Simulation summary

Calculations on the point defect As(Se) (next to 3 Cd and 1 Zn) in ordered Cd0.5Zn0.5Se (No. 156) (1 in every 18 substituted) with r2SCAN meta-GGA yield a total spin moment per cell of 1 μ_B and a maximum site-projected spin moment of 0.227 μ_B.
Calculations on the point defect Mo(Nb) in rhombohedral NaNbO3 (No. 161) (1 in every 6 substituted) with DFT (PBE) yield a lattice constant a of 5.527 angstrom, a c of 13.73 angstrom, a mean dopant–neighbour distance over the 3 closest atoms of 1.895 angstrom and a ΔV/V (per-atom volumes) of -1.335 %.
Calculations on the (11-20) surface of wurtzite SnC (P63mc) (5.3 Å film, hydrogen-capped) with DFT (PBEsol) yield an ionisation energy of 5.0 eV.
Calculations on the (10-10) facet of ordered In0.5Al0.5As (No. 164) (13.3 Å thick) with DFT (PBEsol) yield a density of states within about 0.2 eV of the Fermi energy of 0.413 states/eV per atom.
Calculations on Sc2GaN3 (No. 164) with PET-OMAD-S (machine-learned potential) yield an E_f of -1.4 eV per atom.
With DFT-LDA, we obtain for Sc2In (No. 194) a density of states within about 0.2 eV of the Fermi energy of 1.401 states/eV per atom.
In experiments on undoped MgO (magnesia, Fm-3m), the band gap is 7.8 eV. With DFT (PBEsol), we obtain for a neutral O interstitial in MgO (Fm-3m) (54-atom cell) a calculated widest band gap in the vicinity of the Fermi level of 4.039 eV and a calculated E_LUMO − E_HOMO of 4.039 eV.
Calculations on a 2D form of ordered Hf0.25Zr0.5Ti0.25S2 with r2SCAN meta-GGA yield a nearest-neighbor distance averaged over all atoms of 2.492 angstrom, an out-of-plane distance between the outermost atoms of 2.907 angstrom, a lattice constant a of 6.258 angstrom, a lattice parameter b of 7.237 angstrom, an average bond length from Hf to its 6 closest atoms of 2.534 angstrom and an average bond length from Zr to its 6 closest atoms of 2.561 angstrom.
With SCAN, we obtain for the point defect Mo(W)[0] in W2MoSi6 (No. 21) (36-atom supercell, referenced to the pure elements) (remark: doubtful: it includes the strain energy of another functional's geometry) a defect formation enthalpy ΔHf of -0.7 eV.
Calculations on the point defect Cd(In) in LiSrIn3P4 (No. 215) (dopant: Cd, 16.7%) with DFT (PBEsol) (remark: doubtful) yield a total spin moment per cell of 0.953 μ_B.
Calculations on the (110) facet of MgZnHF3 (No. 63) (9.0 Å thick) with DFT (PBE) (remark: doubtful: it includes the strain energy of another functional's geometry) yield a surface energy γ of 0.7 J/m².
With DFT (PBEsol), we obtain for the (0001) facet of hcp Y (11.1 Å thick) a nearest-neighbor distance averaged over all atoms of 3.429 angstrom, a slab thickness between the outermost nuclei of 8.296 angstrom and a shortest nearest-neighbor distance of 3.429 angstrom.
Calculations on the (010) facet of Al3PAsSb (No. 8) (8.2 Å thick) with HSE06@PBE yield a calculated band gap of 1.7 eV.
Calculations on ordered YGaAl0.5In0.5N3 (No. 1) with HSE06@PBE yield a calculated band gap of 3.5 eV.
With DFT (PBEsol), we obtain for HfZrN2 (Pmma) a density of states within about 0.4 eV of the Fermi energy of 0.250 states/eV per atom, a G_VRH of 166.8 GPa, a VRH Young's modulus of 416.2 GPa and a Poisson's ratio (Voigt–Reuss–Hill average) of 0.248.
Experiment gives SrTiO3 (Pm-3m) a refractive index of 2.409 (single crystal, at 589 nm, Verneuil boule). Experiment gives SrTiO3 (perovskite, Pm-3m) an electronic permittivity of 5.2. Experiment gives SrTiO3 (phase not stated) a size of the birefringence of 0.001 (single crystal, 99% 18O-substituted, ferroelectric, approximate low-temperature maximum, zero field, rotating analyzer). With r²SCAN+D3(BJ)-ATM, we obtain for antiferrodistortive SrTiO3 an average high-frequency dielectric constant of 5.640, an orientationally averaged refractive index in the long-wavelength limit of 2.375 and an optical birefringence (extraordinary minus ordinary) of 0.003.
Calculations on the (11-20) facet of ordered Mg0.5Cd0.5Te (No. 156) (6.8 Å thick) with DFT (PBE) yield an ionisation energy of 5.6 eV.
Calculations on the (11-20) facet of Ga2NAs (No. 156) (5.4 Å thick) with DFT (PBE) yield an ionisation energy of 5.1 eV.
With DFT (PBE), we obtain for a 2D form of ordered CrCl1.5Br1.5 (remark: doubtful) a CBM effective mass of 8.71 m₀.
With DFT (PBE), we obtain for ordered W0.5Mo0.5 (No. 65) a density of states within about 0.2 eV of the Fermi energy of 0.536 states/eV per atom.
With DFT (PBEsol), we obtain for the (10-10) surface of BaSr2O3 (P-3m1) (12.8 Å film) an electron affinity (EA) of 2.0 eV.
With rVV10, we obtain for ordered TiSe0.5S0.5 (No. 44) (remark: doubtful: it includes the strain energy of another functional's geometry) an E_f of -1.2 eV per atom.
In the lab, undoped S (orthorhombic, Fddd) shows a band gap of 2.6 eV. Calculations on As substituting for S in S (P3121) (under +1.5% of biaxial strain in the (0001) plane, 1 in 24) with revPBE yield a calculated widest band gap in the vicinity of the Fermi level of 1.017 eV and a calculated E_LUMO − E_HOMO of 0.329 eV.
Calculations on the (010) facet of CsNC (No. 38) (17.2 Å thick) with r2SCAN meta-GGA yield a surface energy γ of 0.2 J/m².
In the lab, MgF2 (P42/mnm) shows a volume of 10.73 Å³/atom (diffraction). Calculations on fluorite MgF2 (Fm-3m) with PW91 yield a volume of 10 Å^3/atom.
With MACE-MPA-0+D3(BJ) (machine-learned potential), we obtain for the point defect Ag(i)[0] in rock salt AgCl (No. 225) (supercell of 32 atoms, under silver-rich conditions) a defect formation enthalpy ΔHf of 1.1 eV.
With WC, we obtain for the (001) facet of LiNbO3 (No. 15) (14.7 Å thick) an ionisation energy of 5.9 eV.
With DFT (PBEsol), we obtain for the (010) facet of CaC2-II (No. 15) (4.1 Å thick) an ionisation energy of 5.9 eV.
Calculations on Ti substituting for Al (site 1 of 2) in InGaAl2Se6 (P1) (25% Ti) with mBJ yield a calculated E_LUMO − E_HOMO of 1.041 eV.
Calculations on ordered SrHf0.5Zr0.5O3 (No. 87) with DFT (PBE) yield a directional harmonic mean hole mass ⟨1/mh*⟩⁻¹ of 2.266 m₀.
With MACE-MPA-0 (machine-learned potential), we obtain for P substituting for S in NbSnS2Se2 (P2/m) (1 in 8) (remark: doubtful: it includes the strain energy of another functional's geometry) a substitution energy E_sub of 1.3 eV.
Calculations on the point defect Al(Sc)[0] (site 2 of 2) in ordered Sc0.5In0.25Al0.25N (No. 10) (32-atom supercell, referenced to the pure elements) with r2SCAN meta-GGA (remark: doubtful) yield a defect formation enthalpy ΔHf of 1.6 eV.